Calculated properties

We ran DFT-PBEsol on Al$_2$GaInN$_4$ in P3m1, trigonal ((11-20) in-plane biaxial strain of +1%) and found that its volume is 12.0 Å³/atom.
When ReMoW$_2$S$_8$ in Imm2, orthorhombic (-2.4% [100] uniaxial strain) is calculated with optB88-vdW, the volume is 18.2 Å³/atom.
We ran DFT-r2SCAN on HfLaNO$_2$ in Pmma, orthorhombic (under 12 GPa) and found that its volume is 13.2 Å³/atom.
We ran DFT-PBE on AlGaO$_3$ in R-3, rhombohedral (ε$_{biax}$ = +2.4% in the (10-10) plane, all other strains zero) (remark: doubtful) and found that its energy relative to the unstrained cell is 15.80 meV/atom.
When RuNiAl2 in P4/mmm (+2.4% uniaxial strain along [001]) is calculated with DFT (LDA), the volume is 12.3 Å³/atom.
We ran WC on V$_6$O$_7$F$_5$ in C2, monoclinic and found that its magnetic moment is 0.61 μB/atom.
We ran PET-MAD-S 1.6 (machine-learned potential) on PbCu$_2$Ag in F-43m, cubic and found that its lowest optical phonon at the zone centre (negative if imaginary) is 70.66 cm⁻¹.
When γ-CuTi-type AgTi ((110) in-plane biaxial strain of +0.8%) is calculated with DFT-r2SCAN, the strain normal to the (110) plane is -1.126 %.
We ran DFT-HSE06 on a freestanding sheet of SnHfSeS$_3$ (+1.6% in-plane uniaxial strain perpendicular to the shortest lattice vector, other dimensions fixed) and found that its calculated smallest direct gap is 1.015 eV.
We ran PET-OMat-S (machine-learned potential) on MoWN$_2$ in P-3m1, trigonal ((0001) in-plane biaxial strain of +2%) and found that its volume is 10.4 Å³/atom.
We ran DFT-r2SCAN on L12 La3In in Pm-3m (+2% biaxial strain in the (110) plane) and found that its calculated band gap is 0.00 eV. In experiments on unstrained La3In (Pm-3m), the band gap is 0 eV (a metal, no gap).
When Ge$_2$SbInTe$_5$ in P3m1, trigonal is calculated with r2SCAN+rVV10, the lattice constant a is 4.239 Å, the lattice constant c is 34.13 Å, the density is 6.378 g/cm³, the mean distance to the nearest neighbour is 2.912 Å, the shortest distance from Sb to its first shell of neighbours is 2.971 Å and the longest distance from Sb to its first shell of neighbours is 3.217 Å. In experiments on Ge2SbInTe5 (trigonal, P-3m1), the density is 6.4356 g/cm³ (X-ray density from lattice parameters).
When CdLaLiP$_2$ in Pmmm, orthorhombic (under 5 GPa) is calculated with DFT-r2SCAN, the density of states within about 0.2 eV of the Fermi level is 0.185 states/eV per atom.
We ran DFT-PBEsol on PtCoFe$_2$ in Amm2, orthorhombic (remark: doubtful: it includes the strain energy of another functional's geometry) and found that its formation energy is -0.06 eV/atom.
When Ru$_4$GeSi$_3$ in R3, rhombohedral is calculated with DFT-HSE06, the calculated smallest direct gap is 0.730 eV.
When Ge$_2$SiN$_4$ in Cc, monoclinic ((001) in-plane biaxial strain of +2.4%) is calculated with PBE+D3(BJ), the calculated smallest direct gap is 2.244 eV.
When LiGaO2 in I41/amd is calculated with DFT-PBEsol, the hole mass (harmonic mean over directions) is 1.398 m_e.
When MoTiSnTe$_6$ in Cm, monoclinic ((001) in-plane biaxial strain of -1%) is calculated with rev-vdW-DF2, the lattice constant a is 14.55 Å, the lattice constant b is 3.695 Å, the lattice constant c is 9.246 Å, the density is 7.038 g/cm³, the mean distance to the nearest neighbour is 2.777 Å and the shortest distance from Sn to its first shell of neighbours is 2.943 Å.
When CdZn4S5 in P3m1 is calculated with DFT-PBEsol, the hole mass (harmonic mean over directions) is 0.598 m_e.
We ran DFT-PBEsol on BiRuY in F-43m, cubic and found that its bulk modulus is 101 GPa.
We ran DFT-PBEsol on LiCaN in Pnma (+1% biaxial strain in the (001) plane) and found that its energy relative to the unstrained cell is 1.087 meV/atom and its mean in-plane stress, positive in tension is 1.439 GPa.
We ran DFT-r2SCAN on SrN2 in I4/mmm and found that its density of states within about 0.2 eV of the Fermi level is 0.513 states/eV per atom and its mean Fermi velocity is 5.105 10⁵ m/s.
When RuAs$_4$ in P-1, triclinic is calculated with PET-OMAD-S (machine-learned potential) (remark: without LO-TO splitting), the highest zone-center phonon is 294 cm-1.
When ilmenite-type MnSnO3 in R-3 (+0.75% shear strain between [11-20] and [0001]) is calculated with DFT-r2SCAN (remark: not the ground state), the magnetic moment is 1.00 μB/atom.
We ran PBE0@PBE on a freestanding sheet of MoSe$_2$ (biaxial strain ε$_∥$ = +1%) and found that its ionization potential is 5.90 eV.
We ran PET-OMAD-S (machine-learned potential) on NbAg$_3$Se$_4$ in Ima2, orthorhombic and found that its formation energy is -0.19 eV/atom.
When Zn$_3$MgO$_4$ in P3m1, trigonal ((0001) in-plane biaxial strain of +0.8%) is calculated with WC, the electron effective mass is 0.19 m_e.
When Ag in Fm-3m is calculated with DFT-r2SCAN, the volume is 17.4 Å³/atom. In the lab, it shows a volume of 17.06 Å³/atom (diffraction).
When NbPb$_2$ScO$_6$ in P4/mmm, tetragonal is calculated with DFT-PBE, the formation energy is -2.24 eV/atom.
When WNb3S7Se in P3m1 is calculated with rev-vdW-DF2 (remark: doubtful), the density of states within about 0.4 eV of the Fermi level is 0.530 states/eV per atom.
We ran DFT-PBEsol on AlB2-type TaB$_2$ and found that its density of states within about 0.2 eV of the Fermi level is 0.339 states/eV per atom and its mean Fermi velocity is 8.627 10⁵ m/s.
We ran r2SCAN+D3(BJ) on Tl$_2$SbBi in P4/mmm, tetragonal and found that its density of states within about 0.2 eV of the Fermi level is 0.410 states/eV per atom.